formula & space group & system & theory & remark & computed band gap [eV] & experiment \\
\hline
MnCdC2O6 & R-3 & - & HSE03 & - & 4.0 & - \\
MnCoPdNi & Pmm2 & - & RPBE & - & 0.0 & - \\
NiMnP₂S₆ & C2 & under biaxial strain of -3.6% in the (001) plane & PBE0 & - & 2.5 & - \\
ordered SnS₁.₂₅Se₀.₇₅ & P3m1 & (0001) in-plane biaxial strain of +3%, no out-of-plane cell relaxation & HSE03 & - & 1.0 & unstrained SnS1.25Se0.75 (alloy, P-3m1): optical gap 1.71 eV (300 K, piezoreflectance) \\
rhombohedral NbKO₃ & R3m & - & HSE06@PBE & - & 4.3 & - \\
InSbSeTe₂ & - & atomically thin sheet, same cell size and shape as BiSbSeTe₂ & r2SCAN meta-GGA & - & 0.8 & - \\
Au₃Ag₂In₂Sn₂ intermetallic & Imm2 & under biaxial strain of -1.5% in the (100) plane & PW91 & - & 0.0 & - \\
B2 CsCl & - & - & HSE06 hybrid DFT & - & 6.3 & band gap 8.1 eV \\
SnGe2Si3N8 & C2/m & +3.6% uniaxial strain along [100], other dimensions held & HSE06@PBE & - & 2.2 & - \\
CrNbS4 & P-6m2 & -1% biaxial strain in the (0001) plane & DFT (PBE) & doubtful & 0.0 & - \\
ordered Ge₁.₅Si₁.₅N₄ & Cc & under biaxial strain of -1.2% in the (001) plane & HSE06@PBE & - & 4.9 & - \\
wurtzite AlP & P6₃mc & - & HSE06 hybrid DFT & - & 2.7 & AlP (F-43m): band gap 2.45 eV (300 K, indirect) \\